{"formula": "zinc-blende ZnS", "sg": "F-43m", "case": "(110) surface, 9.5 Å film", "xc": "PBEsol+D3", "E_vac − E_CBM [eV]": 3.6, "measured": "electron affinity 3.8 eV ((110) face, photoemission ionisation energy minus band gap)"}
{"formula": "monoclinic Au2P3", "sg": "C2/m, monoclinic", "case": "Se on the P site (3-fold site), 1 of 18 replaced", "xc": "BLYP", "remark": "doubtful: it includes the strain energy of another functional's geometry", "energy of substitution [eV]": 1.2}
{"formula": "orthorhombic ordered Sn0.5Ge0.5O2", "sg": "Cmmm, orthorhombic", "case": "(010) surface plane, t_film = 9.8 Å", "xc": "HSE06@PBE", "E_vac − E_CBM [eV]": 6.1}
{"formula": "rhombohedral ordered Mg0.2Zn0.8S", "sg": "R3m, rhombohedral", "case": "(11-20) surface plane, t_film = 3.9 Å", "xc": "LDA+U", "calculated direct band gap [eV]": 3.219}
{"formula": "orthorhombic Sn2Cu3Au3", "sg": "Amm2, orthorhombic", "case": "Ag on the Au site (site 2 of 2), with 8.33% silver", "xc": "PBEsol", "a-axis length [Å]": 4.361, "b-axis length [Å]": 5.990, "c [Å]": 10.11, "mean dopant–neighbour distance over the 12 closest atoms [Å]": 2.886, "volume change per atom [%]": -0.219}
{"formula": "InSb-I", "case": "(110) surface plane, t_film = 9.2 Å", "xc": "PBEsol", "average nearest-neighbor distance ⟨dNN⟩ [Å]": 2.814, "slab thickness between the outermost nuclei [Å]": 7.557, "shortest nearest-neighbor distance [Å]": 2.802}
{"formula": "hexagonal Re", "sg": "P6_3/mmc, hexagonal", "xc": "PBE", "electronic density of states near the Fermi level (within about 0.2 eV) [states/eV per atom]": 0.732, "average Fermi velocity [10⁵ m/s]": 5.232}
{"formula": "tetragonal ordered In0.8Al0.2P", "sg": "I-4, tetragonal", "case": "(100) surface plane, t_film = 9.3 Å", "xc": "PBE+D3(BJ)", "E_vac − E_CBM [eV]": 3.3}